Simulation summary

[rigid-ion Morse (force field)] GeO2 [P6422, No. 181]: volume = 17 A^3/atom; vs measured: GeO2 (P42/mnm): volume = 9.23 Å³/atom (diffraction)
[r2SCAN] Hg2MgSTe2 [P3m1, No. 156]: Voigt–Reuss–Hill shear modulus = 13.19 GPa, VRH Young's modulus = 35.92 GPa, elastic constant C11 = 64.43 GPa, elastic constant C12 = 33.94 GPa, elastic constant C13 = 29.91 GPa, elastic constant C33 = 72.01 GPa
[GLLB-SC] MgCd5S6 [P31m], +2% uniaxial strain along [0001]: calculated VBM–CBM gap = 2.8 eV
[PBE] Cu2TiWO6 [R3]: electron effective mass = 1.02 m₀
[MACE-MPA-0+D3(BJ) (machine-learned potential)] SnHfCaBaO6 [F-43m, No. 216]: volume = 14 A^3/atom
[PBEsol] AlCr2C MAX phase [P63/mmc, No. 194], at 3 GPa: volume = 11 A^3/atom
[PBE] α-Ti, +0.5% biaxial strain in the (0001) plane: lattice constant a = 2.948 angstrom, lattice constant c = 4.621 angstrom, crystal density = 4.569 g/cc, mean nearest-neighbour distance = 2.870 angstrom, shortest bond length from Ti to its first coordination sphere = 2.870 angstrom, first-shell Ti bond distance (max.) = 2.948 angstrom; vs measured: unstrained Ti (P63/mmc): density = 4540 kg/m³, or 4.54 g/cm³ (at STP); unstrained Ti (hcp (α), P63/mmc): a = 2.95, c = 4.68 Å (293 K, X-ray diffraction)
[PBEsol] ordered AlP0.5As0.5 [P3m1, No. 156], -1% uniaxial strain along [0001]: avg. transverse strain εT = 0.222 %